Computed values

With LAK, we obtain for lanthanum yttrium oxide (R-3c) (at a pressure of 2 GPa) a calculated direct band gap of 5.055 eV.
Calculations on WSnO5 (Cm) (at a pressure of 5 GPa) with revTPSS yield a calculated direct band gap of 2.313 eV.
Calculations on ordered Cs0.75Rb0.25F (Cmmm) (-1.5% uniaxial strain parallel to [100]) with DFT (PBE) yield a calculated direct band gap of 5.304 eV.
With DFT (PBEsol), we obtain for a sheet of In8Te4Se3S (+3% biaxial strain in its plane) a calculated direct band gap of 1.116 eV.
Calculations on VTaO5 (P2/m) (at a pressure of 15 GPa) with HSE06 hybrid DFT yield a calculated direct band gap of 2.067 eV.
Calculations on ordered AlP0.5As0.5 (P-4m2) with HSE06 hybrid DFT yield a calculated direct band gap of 2.271 eV.
With HSE06@PBE, we obtain for HfSiO4 (F-43m) (-2.4% biaxial strain in the (001) plane, other dimensions held) a calculated direct band gap of 6.430 eV.
With PBE+D3(BJ), we obtain for fluorite-type strontium fluoride a calculated direct band gap of 6.975 eV.
With DFT (PBE), we obtain for Al4GaInAs6 (P3m1) (at the lattice parameters of InGaAl4P6) a calculated direct band gap of 1.079 eV.
With HSE06 hybrid DFT, we obtain for ordered ZnS0.5Se0.5 (P3m1) (+2% equibiaxial strain in (0001), other strain components zero) a calculated direct band gap of 2.428 eV.
With rev-vdW-DF2, we obtain for sodium tetrafluoroantimonate (R-3m) a calculated direct band gap of 3.763 eV.
With GW (G0W0@PBE), we obtain for cubic cesium lead bromide (Pm-3m) a calculated direct band gap of 2.631 eV.
With HSE06 hybrid DFT, we obtain for GaScO3 (R-3c) a calculated direct band gap of 4.969 eV.
Calculations on wurtzite germanium carbide (P63mc) with HSE06 hybrid DFT yield a calculated direct band gap of 3.817 eV.
With GW (G0W0@PBE), we obtain for cubic cesium lead chloride (Pm-3m) (+0.8% (111) biaxial strain) a calculated direct band gap of 3.165 eV.
Calculations on argutite (germanium dioxide) (at a pressure of 7.5 GPa) with DFT (PBE) yield a calculated direct band gap of 1.984 eV. As measured, GeO2 (rutile, P42/mnm) at ambient pressure has a band gap of 4.68 eV (10 K, optical absorption).